La₂SeO₅ (Aem2), pressure: 2 GPa
functional: r2SCAN meta-GGA
volume: 16.3 Å³/atom

ScZrRu₂ (I4/mmm)
functional: r2SCAN meta-GGA
volume: 16.8 Å³/atom

Ca₂Na₂SeTeF₂ (P4mm)
functional: r2SCAN meta-GGA
volume: 20.9 Å³/atom

ScAlB₂N₄ (Pm)
functional: SevenNet-0 (machine-learned potential)
volume: 8.8 Å³/atom

Ti3Cu (Immm)
functional: r2SCAN meta-GGA
volume: 15.6 Å³/atom
lab value: Ti3Cu (P4/mmm): volume 15.53 Å³/atom (diffraction)

In₄As₃Bi (Amm2)
functional: vdW-DF-cx
volume: 31.4 Å³/atom

GaIn₄As₃Bi₂ (R3m)
functional: r2SCAN meta-GGA
volume: 31.1 Å³/atom

TaMo₃Ni₂ (Fmm2)
functional: EAM (force field)
volume: 14.4 Å³/atom

Fr₄Na₄Te₃Se (I4mm), +3% strain applied along the [110] axis
functional: r2SCAN meta-GGA
volume: 40.8 Å³/atom

V₃Re (P4/mmm)
functional: HSE06 hybrid DFT
volume: 13.3 Å³/atom

EuVNiAs2 (I-4m2)
functional: r2SCAN meta-GGA
volume: 18.9 Å³/atom

half-Heusler MgCuSn
functional: r2SCAN+SOC
volume: 19.6 Å³/atom
lab value: volume 20.09 Å³/atom (diffraction)

Zn₄SSeTe₂ (I4̄2m)
functional: DFT-LDA
volume: 23.6 Å³/atom

Ag2CdGeS4 (I-4), +2.25% biaxial strain in the (001) plane
functional: GGA-PBEsol
volume: 22.5 Å³/atom

SrSn₄Se₅ (Immm)
functional: HSE06 hybrid DFT
volume: 28.1 Å³/atom

YCd₅ (F4̄3m)
functional: r2SCAN meta-GGA
volume: 23.2 Å³/atom

GaSi₃C₃N (Pm)
functional: SCAN+rVV10
volume: 10.5 Å³/atom

Mg3ZnO4 (P4/mmm), -3% uniaxial strain along [100]
functional: DFT-LDA
volume: 9.0 Å³/atom

CaHg₃F₈ (Pm3̄m)
functional: r2SCAN meta-GGA
volume: 14.2 Å³/atom

CaCu₂Sn₂ (C2/m), -0.5% strain applied along the [001] axis
functional: DFT-LDA
volume: 20.0 Å³/atom

W3Mo (P4/nmm)
functional: optB88-vdW
volume: 16.1 Å³/atom

ZnSiAs2 (R3m), -2% biaxial strain in the (11-20) plane
functional: GGA-PBEsol
volume: 21.1 Å³/atom

Re₄S₄Te₃Se (R3m), +1% isotropic strain within the (0001) plane
functional: DFT-LDA
volume: 20.4 Å³/atom

Mg₂SnGe₂O₈ (C2/m)
functional: SevenNet-l3i5 (machine-learned potential)
volume: 11.3 Å³/atom